[r2SCAN+U] VZrCsF7 (Cmcm): density = 4.31 g/cm³, energy above competing phases = 28 meV/atom
[DFT-HSE06] PbYCuSe3 (Cmcm): calculated least direct gap = 2.16 eV
[r2SCAN+rVV10] W2Cs3I9 (R3m): density = 5.66 g/cm³, energy above competing phases = 41 meV/atom, cohesive energy = 3.15 eV/atom
[DFT-r2SCAN] L10 PtCr (P4/mmm): largest atomic moment = 3.06 μB, magnetisation = 0.00 T, size of the spin polarisation at Fermi level = 0.0 %, lead of parallel spins over the best other order = -429 meV per magnetic atom [observed: PtCr (CuAu (L1_0) type, P4/mmm): ordered moment 2.24 μB (for Cr, 298 K, neutron diffraction)]
[DFT-PBEsol] Mg2Ce2Ba2N5 (P-3m1): calculated band gap = 0.00 eV
[r2SCAN with spin-orbit coupling] TiZnBi2O6 (P4mm): overall share of the conduction edge's spins on one axis in r2SCAN = 50 %, valley splitting of the valence edge in r2SCAN = 0.000 meV
[DFT-PBEsol] Os3ThNdSi3 (P4/nmm): energy of formation = -0.72 eV per atom
[DFT-r2SCAN] Tl3TcO5 (P63mc): volume = 20.4 Å³ per atom
[r2SCANh] CoLaO3 (R-3c): energy of formation = -2.60 eV per atom [observed: formation enthalpy -1232 kJ/mol (powder, 298.15 K, acid solution calorimetry)]
[DFT-r2SCAN] CuPdO2 (Pmna): density = 7.25 g/cm³, energy above competing phases = -39 meV/atom, cohesive energy = 4.13 eV/atom
[DD-RSH-CAM with spin-orbit coupling] CdS2O7 (C2): calculated band gap = 9.31 eV
[DFT-r2SCAN] PdNiScSi3 (I4/mmm): net moment = 0.00 μB per atom
[DFT-HSE06] C3H4N2I (P-1): calculated band gap = 3.40 eV
[PBEsol+DMFT at 600 K with a fixed double counting] La2Co2GaSi (P4mm), double counting: fixed, kelvin: 600: magnetic ions' share of the states at the poorer edge of the gap by DMFT, taken as 0 if there is no gap or a wide band sets it = 0.0 %
[DFT-r2SCAN] Cu2ZnTcO6 (P1): largest atomic moment = 0.63 μB
[DFT-r2SCAN] Ni2Hf3Si3 (Cmcm): density = 10.16 g/cm³, energy above competing phases = -1 meV/atom, cohesive energy = 6.20 eV/atom, states at Fermi level = 0.40 per eV per atom [observed: density 9.97 g/cm³ (orthorhombic, X-ray density, X-ray diffraction)]
[r2SCAN+rVV10] SrO2C2N2 (Fdd2): shear modulus = 19 GPa, Young's modulus = 51 GPa
[DFT-r2SCAN] Ce3Ti2N6 (I4/mmm): largest atomic moment = 0.80 μB, magnetisation = 0.00 T, lead of parallel spins over the best other order = -8 meV per magnetic atom
[DD-r2SCANH with spin-orbit coupling] AlLuLi2O4 (I-42m): excess of the least direct gap over the band gap by DD-r2SCANH = 0.15 eV
[DFT-r2SCAN] RbLuAlF7 (Cmcm): density = 5.07 g/cm³, energy above competing phases = 105 meV/atom, cohesive energy = 5.33 eV/atom
[DFT-r2SCAN] tetragonal MoBaO4: density = 4.91 g/cm³, energy above competing phases = -116 meV/atom, cohesive energy = 5.93 eV/atom [observed: density 4.975 g/cm³ (scheelite)]
[DFT-HSE06] ZnCu2SiTe4 (I-4): calculated least direct gap = 1.45 eV [observed: ZnCu2SiTe4 (stannite, I-42m): band gap 1.47 eV (300 K, direct)]
[DFT-r2SCAN] Lu2Cd (P63/mmc): energy of formation = -0.20 eV per atom
[DD-RSH-CAM with spin-orbit coupling] Al3CdP3Se (P3m1): calculated band gap = 2.75 eV